When Mn₅Co₃ in #123 is calculated with DFT (r2SCAN), the volume is 12 A^3/atom.

We ran hybrid DFT (HSE06) on RbGe₃NbO₉ in #188 and found that its volume is 16 A^3/atom. In the lab, RbGe3NbO9 (P-6c2) shows a volume of 15.52 Å³/atom (diffraction).

We ran hybrid DFT (HSE06) on BaNd₂NiO₅ in #71 and found that its volume is 15 A^3/atom. Experimentally, BaNd2NiO5 (Immm) has a volume of 14.70 Å³/atom (diffraction).

We ran B3LYP on Zn₁₅SnO₁₆ in #8 (nonmagnetic calculation) and found that its volume is 13 A^3/atom.

We ran DFT (r2SCAN) on Zr7GeO16 in P1 and found that its volume is 12 A^3/atom.

When CaAsP₂ in #2 is calculated with DFT (r2SCAN), the volume is 21 A^3/atom.

When Ti(CO₃)₂ in #148 is calculated with r2SCAN+rVV10, the volume is 11 A^3/atom.

When GaSn₂Bi in #122 is calculated with r2SCAN+rVV10, the volume is 33 A^3/atom.

When Pr3P2 in R-3m is calculated with r2SCAN+D4, the volume is 30 A^3/atom.

When trigonal GeSb₄Te₇ is calculated with r2SCAN+rVV10, the volume is 32 A^3/atom.

We ran DFT (r2SCAN) on MnSn in P6/mmm and found that its volume is 20 A^3/atom.

When Ag₈Cd₄HfSi₃Te₈Se₈ in #5 is calculated with r2SCAN+rVV10, the volume is 28 A^3/atom.

When Fe₃Sn in #221 is calculated with DFT (r2SCAN), the volume is 14 A^3/atom. In the lab, Fe3Sn (P63/mmc) shows a volume of 13.98 Å³/atom (diffraction).

When Al₂CO in #166 is calculated with DFT (r2SCAN), the volume is 10 A^3/atom.

When Y₇Mn₈VTe₈O₄₈ in #2 is calculated with r2SCAN+U, the volume is 12 A^3/atom.

We ran PBE0 on Ca₁₂RuV₇O₃₂ in #1 and found that its volume is 13 A^3/atom.

We ran DFT (r2SCAN) on NaSr₂Ge₃O₈(OH) in #2 and found that its volume is 14 A^3/atom.

When Li3FeCr2O6 in C2/m is calculated with r2SCAN+U, the volume is 9 A^3/atom.

We ran rev-vdW-DF2 on TiSe₃ in #11 and found that its volume is 21 A^3/atom.

When Sm5Zn4In in P4/mmm is calculated with DFT (r2SCAN), the volume is 25 A^3/atom.

When CaCu₆Ge₂ in #123 is calculated with r2SCAN+rVV10, the volume is 15 A^3/atom.

We ran DFT (r2SCAN) on Sr₃PtP₄ in #71 and found that its volume is 24 A^3/atom.

We ran DFT (r2SCAN) on Na6Pb3P4S16 in R3m and found that its volume is 23 A^3/atom. Experimentally, it has a volume of 23.25 Å³/atom (293 K, diffraction).

When La5Au2As in Pbam is calculated with r2SCAN+rVV10, the volume is 30 A^3/atom.